| compound | space group | system | method | remark | result | measured |
|---|---|---|---|---|---|---|
| Cl2HK3 | P-3m1, No. 164 | - | M05 | - | calculated minimum vertical band gap 6.196 eV | - |
| CTe2 | Pa-3, No. 205 | - | PBEsol+D3(BJ) | - | calculated minimum vertical band gap 0.675 eV | - |
| cesium potassium zirconium fluoride (CsKZrF6) | P312, No. 149 | -3% biaxial strain in the (10-10) plane | HSEsol | - | calculated minimum vertical band gap 8.920 eV | - |
| CdCu2PbS2Se2 | C2, No. 5 | on the lattice of Cu2CdGeS2Se2 | HISS+SOC | doubtful | calculated minimum vertical band gap 0.764 eV | - |
| K3Ta2NbO9 | P-3m1 | - | DSH+SOC | - | calculated minimum vertical band gap 4.387 eV | - |
| vacancy-ordered double perovskite Cs2I6Pt | - | - | LDA (VWN) | - | calculated minimum vertical band gap 0.630 eV | optical gap = 1.3 eV (powder, UV-vis-NIR with integrating sphere) |
| intermetallic HfAuIn | F-43m, No. 216 | - | GW (G0W0 from HSE06) | - | calculated minimum vertical band gap 1.285 eV | - |
| BaSn2Te3 | P-3m1 | - | hybrid DFT (HSE06) | - | calculated minimum vertical band gap 1.156 eV | - |
| F2NbO8TaZr2 | P2, No. 3 | +2.25% biaxial strain in the (001) plane, other dimensions held | DD-RSH-CAM | - | calculated minimum vertical band gap 6.304 eV | - |
| GeSi5 | Imm2 | +1% uniaxial strain along [001] | hybrid DFT (HSE06) | - | calculated minimum vertical band gap 1.701 eV | - |
| Ca3Ga2O6 | I4/mmm | - | evGW0@PBEsol | - | calculated minimum vertical band gap 4.488 eV | - |
| yttrium palladium phosphide (YPdP) | F-43m, No. 216 | - | rSCAN | - | calculated minimum vertical band gap 1.096 eV | - |
| cesium lead fluoride (Cs2PbF6) | P-3m1, No. 164 | - | vdW-DF3-opt2 | - | calculated minimum vertical band gap 3.712 eV | - |
| AsB3PSb | Imm2, No. 44 | at 9 GPa | B1WC | - | calculated minimum vertical band gap 1.308 eV | - |
| Ba5S2Se4Sr | C2/m, No. 12 | - | BEEF-vdW | - | calculated minimum vertical band gap 2.353 eV | - |
| Al2InNP2 | P3m1, No. 156 | - | hybrid DFT (HSE06) | - | calculated minimum vertical band gap 0.787 eV; reciprocal of the direction-averaged inverse hole effective mass 0.332 m₀ | - |